{"compound": "MgBeTe2", "space_group": "I-42d", "method": "Boltzmann equation in r2SCAN+rVV10", "wave-like tunneling fraction of the lattice thermal conductivity at 300 K from the Boltzmann transport equation with r2SCAN [%]": 0.73, "max-to-min anisotropy ratio of the phonon thermal conductivity at 300 K from r²SCAN BTE calculations": 1.13, "lowest directional κ_L at 300 K (r2SCAN, phonon BTE) [W/(m·K)]": 14.19, "r2SCAN Boltzmann-equation mean phonon linewidth relative to frequency at 300 K [%]": 0.49, "mean phonon thermal conductivity κ_ph at 300 K calculated using r2SCAN with van der Waals corrections [W/(m·K)]": 15.4}
{"compound": "Cu2FeSnTe4", "space_group": "I-42m, tetragonal", "method": "DFT-r2SCAN", "cell volume per atom [Å^3/atom]": 28}
{"compound": "GeV2O6", "space_group": "P-1, triclinic", "method": "r2SCAN+U", "heat of formation [eV atom⁻¹]": -2.2}
{"compound": "MgGa2SnN4", "space_group": "Pmn21", "method": "DFT-r2SCAN", "heat of formation [eV atom⁻¹]": -0.5}
{"compound": "SiAs2 (silicon diarsenide)", "space_group": "Pnma, orthorhombic", "method": "r2SCAN+D4", "density [g/cm^3]": 4.19, "decomposition energy ΔE_d (compound minus competing phases) [meV per atom]": -33, "experiment": "SiAs2 (Pbam): density 4.3 g/cm³"}
{"compound": "Zr4GeTe3", "space_group": "Pm-3m, cubic", "method": "DFT-r2SCAN", "density [g/cm^3]": 7.09, "decomposition energy ΔE_d (compound minus competing phases) [meV per atom]": 366, "atomization energy per atom [eV atom⁻¹]": 4.83, "electronic density of states at the Fermi level N(E_F) [per eV per atom]": 0.73}
{"compound": "stannite-type CuZn2InSe4", "method": "r2SCAN+rVV10", "cell volume per atom [Å^3/atom]": 23}
{"compound": "ordered ZnSe0.75S0.25", "space_group": "R3m, rhombohedral", "method": "r2SCAN+rVV10", "lattice thermal conductivity κ_a at 300 K from r2SCAN BTE calculations [W/(m·K)]": 16.67, "κ_L along b at 300 K (r2SCAN, phonon BTE) [W/(m·K)]": 16.67, "κ_L along c at 300 K (r2SCAN-BTE) [W/(m·K)]": 14.90, "Λ_50 at 300 K (phonon BTE, r2SCAN) [nm]": 237.8, "isotope-pure κ_ph at T = 300 K, averaged over directions (BTE, r2SCAN) [W/(m·K)]": 16.75, "proportion of heat-carrying phonon scattering due to four-phonon interactions in an r2SCAN BTE calculation at 300 K [%]": 17.4}
{"compound": "Tb2Rh6Si", "space_group": "Fm-3m, cubic", "method": "Meep, on r2SCAN", "ER of the wire-grid polarizer (WGP) at 365 nm [dB]": 28.0, "WGP transmittance at 365 nm [%]": 66}
{"compound": "CsAsCl4", "space_group": "P21/c, monoclinic", "method": "DFT-r2SCAN", "magnetic moment per atom [μB per atom]": 0.0}
{"compound": "Nb6GaC4", "space_group": "Cmcm", "method": "linear response in PBEsol", "λ": 0.47}
{"compound": "Rb2NaGaF6", "space_group": "Fm-3m", "method": "DFT-HSE06", "phonon thermal conductivity along a at 300 K from the BTE with HSE06 force constants [W/(m·K)]": 2.02, "b-axis lattice thermal conductivity at 300 K (HSE06, phonon BTE) [W/(m·K)]": 2.02, "component of the lattice thermal conductivity tensor along c at 300 K (DFT-HSE06, BTE) [W/(m·K)]": 2.02, "κ-weighted median phonon MFP (HSE06, BTE, 300 K) [nm]": 19.1, "HSE06-BTE average κ_lat at 300 K with no isotope scattering [W/(m·K)]": 2.02, "fractional four-phonon scattering rate Γ_4/Γ_tot of heat-carrying phonons at 300 K from the HSE06 Boltzmann transport equation (BTE) [%]": 24.0}
{"compound": "KNa8Tl4", "space_group": "I4/mmm", "method": "the Boltzmann equation for a metal (on r2SCAN's electron-phonon coupling, with PBEsol's spin-orbit correction)", "electron λ_mfp (300 K, r2SCAN, any SOC correction applied) [nm]": 5.9, "resistivity due to phonon scattering at 300 K, calculated with the r2SCAN functional and any correction for spin-orbit interaction [μΩ·cm]": 44.78, "r2SCAN resistivity of a square wire of width 8 nm at 300 K, including any spin-orbit correction [μΩ·cm]": 40.1, "electron Drude lifetime τ_D at T = 300 K from r2SCAN, with spin–orbit correction if any [fs]": 7.4, "resistivity anisotropy ρ_max/ρ_min (r2SCAN, with any spin-orbit correction)": 2.35, "lowest principal value of ρ_e-ph at 300 K from r2SCAN with any correction for spin-orbit interaction [μΩ·cm]": 27.65}
{"compound": "AgCdGaTe3", "space_group": "C222", "method": "DFT-r2SCAN", "computed energy band gap [eV]": 0.5}
{"compound": "HfV2O7", "space_group": "Pa-3", "method": "r2SCAN+U with independent particles and r2SCAN+U's gap, where absorption reaches 1 per μm", "remark": "by direct transitions alone, 0.12 eV above the indirect gap", "E(α = 1 μm⁻¹) [eV]": 3.20}
{"compound": "BaPb2Bi2(101) slab", "space_group": "I4/mmm, tetragonal", "method": "r2SCAN+rVV10", "surface formation energy [J/m2]": 0.3}
{"compound": "Y4RhGa3", "space_group": "Pmm2, orthorhombic", "method": "DFT-r2SCAN", "density [g/cm^3]": 5.97, "decomposition energy ΔE_d (compound minus competing phases) [meV per atom]": 39, "atomization energy per atom [eV atom⁻¹]": 4.56, "electronic density of states at the Fermi level N(E_F) [per eV per atom]": 0.87}
{"compound": "SiSeS", "space_group": "P21/c, monoclinic", "method": "DFT-r2SCAN", "r2SCAN electronic dielectric constant": 4.85}
{"compound": "delafossite CuRhO2", "space_group": "R-3m", "system": "(01-12) surface", "method": "r2SCAN+U", "ionization energy [eV]": 4.9}
{"compound": "SrCaSi", "space_group": "Pnma", "system": "(101) surface", "method": "DFT-r2SCAN", "surface formation energy [J/m2]": 0.8}
{"compound": "Sc3VO6", "space_group": "R-3", "method": "DFT-r2SCAN", "lowest zone-center optical phonon frequency [1/cm]": 149}
{"compound": "Y2Tl3(121) slab", "space_group": "P4/m, tetragonal", "method": "DFT-r2SCAN", "surface formation energy [J/m2]": 0.8}
{"compound": "LaGaTe2", "space_group": "R-3m, rhombohedral", "method": "DFT-r2SCAN", "magnetic moment per atom [μB per atom]": 0.0}
{"compound": "HoFe2Si2", "space_group": "I4/mmm, tetragonal", "method": "DFT-r2SCAN", "density [g/cm^3]": 7.18, "decomposition energy ΔE_d (compound minus competing phases) [meV per atom]": -39, "electronic density of states at the Fermi level N(E_F) [per eV per atom]": 0.28}
{"compound": "YZrNi2", "space_group": "Amm2", "method": "DFT-r2SCAN", "heat of formation [eV atom⁻¹]": -0.4}
{"compound": "TmFeO3 (thulium orthoferrite)", "space_group": "Pnma, orthorhombic", "method": "r2SCAN+U+rVV10", "remark": "4f levels left out", "computed energy band gap [eV]": 2.7}
{"compound": "scheelite-type calcium molybdenum oxide", "method": "DFT-HSE06", "computed energy band gap [eV]": 4.9, "experiment": "band gap 3.79 eV (tetragonal scheelite, powder, UV-vis diffuse reflectance)"}
{"compound": "Ag3SbSe2S2", "space_group": "C2, monoclinic", "method": "DFT-HSE06", "computed E_g^dir [eV]": 1.07}
{"compound": "ThAl3(20-21) slab", "space_group": "P63/mmc, hexagonal", "method": "DFT-r2SCAN", "work function [eV]": 4.0}
{"compound": "La3Au2N", "space_group": "Cmcm, orthorhombic", "method": "r2SCAN+rVV10", "magnetic moment per atom [μB per atom]": 0.0}
{"compound": "BaMn2O4", "space_group": "P21/m, monoclinic", "method": "DFT-HSE06", "κ-weighted median phonon MFP (HSE06, BTE, 300 K) [nm]": 8.3, "fractional four-phonon scattering rate Γ_4/Γ_tot of heat-carrying phonons at 300 K from the HSE06 Boltzmann transport equation (BTE) [%]": 13.7}
{"compound": "NiTeO3 (nickel(II) tellurite)", "space_group": "Pnma, orthorhombic", "method": "r2SCANh", "magnetic moment per atom [μB per atom]": 0.0}